First-principles data

Within vdW-DF-C09, CaMg2Au2 in I4/mmm is found to have a density of states within about 0.2 eV of the Fermi level of 0.443 states/eV per atom.

CuZn₅ in P4/mmm, #123 (in the Ag₅Cu lattice) was studied in PBEsol+SOC, where its density of states within about 0.2 eV of the Fermi level equals 0.359 states/eV per atom.

In the lab, MoB (I41/amd) at ambient pressure shows a volume of 10.23 Å³/atom (diffraction). MoB in I41/amd (at 4 GPa) was studied in DFT-LDA, where its volume equals 9.9 Å³/atom.

PdFe₃Sc₄ in Cmmm, #65 was studied in DFT (PBEsol) (remark: doubtful: it relaxed to a cell whose proportions differ from the given one's by over 8%), where its density of states within about 0.2 eV of the Fermi level equals 1.011 states/eV per atom and its spin polarisation near the Fermi level equals -61.82 %.

Within HSE06+D3, TeO2 in C2/c is found to have a shortest distance from O to its first shell of neighbours of 1.905 Å and a longest distance from O to its first shell of neighbours of 2.073 Å.

Ti₆O in P3̄1m, #162 (ε_[0001] = -1%, uniaxial) was studied in DFT (PBEsol), where its calculated band gap equals 0.00 eV.

Within r2SCAN meta-GGA, HfGeO₄ in Cmmm, #65 (-1.2% equibiaxial strain in (100)) is found to have a median energy of the optical transitions of 10.38 eV, an energy relative to the unstrained cell of 5.849 meV/atom and a mean in-plane stress, positive in tension of -6.975 GPa.

Within rev-vdW-DF2, ZrSeTe in P1, #1 is found to have a formation energy of -1.12 eV/atom.

HfLaPO₆ in P312, #149 was studied in DFT-LDA, where its calculated band gap equals 3.22 eV.

ordered Mg₀.₅Zn₀.₅Se in Cm, #8 was studied in HSE06 hybrid DFT, where its volume equals 24.7 Å³/atom.

ScHfPd4Si2 in Amm2 was studied in SevenNet-0 (machine-learned potential), where its volume equals 16.2 Å³/atom.

SnZr₄S₁₀ in C2/m, #12 was studied in rev-vdW-DF2, where its mean electron effective mass equals 0.58 m_e.

Within DFT (PBEsol), ZnRhF6 in R-3 is found to have a net magnetic moment of 0.12 μB/atom.

Zn5SeTe4 in I-4m2 was studied in DFT (PBEsol), where its mean electron effective mass equals 0.08 m_e.

Within r2SCAN meta-GGA, AuAgCs₂S₂ in P6̄m2, #187 (P6̄m2 ordering, 50% unlike pairs) (remark: doubtful: it includes the strain energy of another functional's geometry) is found to have a formation energy of -0.75 eV/atom.

Within LAK, Y₂MgO₄ in Cmce, #64 (remark: doubtful) is found to have a hole mass (harmonic mean over directions) of 1.769 m_e.